YAl3Ge3 (P63/mmc, #194) / r²SCAN / E_form -0.32 eV atom⁻¹
ordered In0.25Al0.75As (P-43m, #215) / r²SCAN / E_form -0.56 eV atom⁻¹
Fe4Ni5Zn (Pmmm, #47) / r²SCAN / E_form -0.11 eV atom⁻¹
CaIn (I4/mmm, #139) / r²SCAN / E_form -0.59 eV atom⁻¹
YHfN2 (R-3m, #166) / r²SCAN / E_form -1.98 eV atom⁻¹
PrCo4As12 (Im-3, #204) / r²SCAN / E_form -0.35 eV atom⁻¹
Pr2Mo4O15 (P-1, #2) / r²SCAN / E_form -2.57 eV atom⁻¹
FeS (P4/nmm, #129), spin-restricted / r2SCAN+rVV10 / E_form -0.31 eV atom⁻¹ [measured: FeS (α, P-62c): formation enthalpy = -100 kJ/mol (298 K)]
In2GeSe (I-42d, #122) / HSE06 / E_form -0.30 eV atom⁻¹
Hf2Zr3In3 (P63/mcm) / r²SCAN / E_form -0.29 eV atom⁻¹
MoCoB (Pnma, #62) / PBEsol / E_form -0.51 eV atom⁻¹
BaSnF6 (R-3m, #166) / r2SCAN+rVV10 / E_form -3.41 eV atom⁻¹
LiAg4F5 (I4, #79) / r²SCAN / E_form -1.54 eV atom⁻¹
Sc4MgNi (F-43m, #216) / r²SCAN / E_form -0.17 eV atom⁻¹
Sr2Fe2O5 (Fmmm, #69) / HSE06 / E_form -2.30 eV atom⁻¹ [measured: Sr2Fe2O5 (Ima2): formation enthalpy = -509.6 kcal/mol (298 K)]
PuSn3 (Pm-3m, #221) / r²SCAN / E_form -0.43 eV atom⁻¹
PaV3O6 (R3, #146) / r2SCAN+rVV10 / E_form -2.95 eV atom⁻¹
AgZnInTe3 (C222, #21) / r²SCAN / E_form -0.42 eV atom⁻¹
TbMnO4 (I41/amd, #141) / r2SCAN+U / E_form -2.55 eV atom⁻¹
ThRuSi2 (P21/m) / r²SCAN / E_form -0.89 eV atom⁻¹
Hg4Te3Se (Pmn21) / r2SCAN+rVV10 / E_form -0.17 eV atom⁻¹
famatinite (Cu3SbS4) / r²SCAN / E_form -0.31 eV atom⁻¹ [measured: formation enthalpy = -248 kJ/mol, or -0.321 eV/atom (powder, 298 K, EMF)]
ZrNb2C3 (Immm, #71) / r²SCAN / E_form -0.77 eV atom⁻¹
wadeite-type K2Si4O9 / r²SCAN / E_form -2.86 eV atom⁻¹ [measured: K2Si4O9 (β): formation enthalpy = -2.9921 eV/atom (298 K)]